Simulation summary

Experimentally, AuGa (Pnma) has a band gap of 0 eV (B31, a metal, no gap).
Q: What does HSE06 give for AuGa [Pnma] (remark: doubtful: it relaxed to a cell whose proportions differ from the given one's by over 8%)?
A: The calculated band gap is 0.00 eV.

Task: estimate the TM result for HfIr2Ga [I4/mmm] (-2.4% (001) biaxial strain, out-of-plane dimension fixed).
Answer: calculated band gap 0.00 eV

Q: What does HSE06 give for Zr3PtRh2Zn3 [P-62m]?
A: The calculated band gap is 0.00 eV.

In the lab, CaF2 (Fm-3m) shows a band gap of 12.0 eV.
Q: What does HSE06 give for CaF2 (calcium difluoride) [Fm-3m]?
A: The calculated band gap is 9.40 eV.

As measured, unstrained TiO2 (anatase, I41/amd) has a band gap of 3.2 eV (bulk value).
Q: What does r2SCAN give for TiO2 [Pna21] (on the lattice of GeO2)?
A: The calculated band gap is 4.39 eV.

Q: What does LDA give for La2Y2Ge2O [I4/mmm] (on the lattice of La2Y2Sn2O)?
A: The calculated band gap is 0.00 eV.

Q: What does DD-RSH-CAM give for Cs2Cu2Cl2IBr [Amm2] (uniaxially strained by +3% along [001])?
A: The calculated band gap is 5.19 eV.

Task: estimate the HSE06 result for Ag4Zn2Si2Se3S5 [P1].
Answer: calculated band gap 2.18 eV

Task: estimate the vdW-DF-cx result for ZnRh2 [Fd-3m].
Answer: calculated band gap 0.00 eV

Task: estimate the LDA result for Hg3CdS2Se2 [Cmm2] (with the lattice vectors of Hg3ZnS2Se2).
Answer: calculated band gap 0.00 eV

Q: What does r²SCANh give for NaSrAlH6 [F-43m] ([001]–[110] shear strain: +4.5%)?
A: The calculated band gap is 3.80 eV.

Q: What does HSE06 give for Ta3Ru4Cu [Pmmm] (uniaxially strained by +1.5% along [001])?
A: The calculated band gap is 0.00 eV.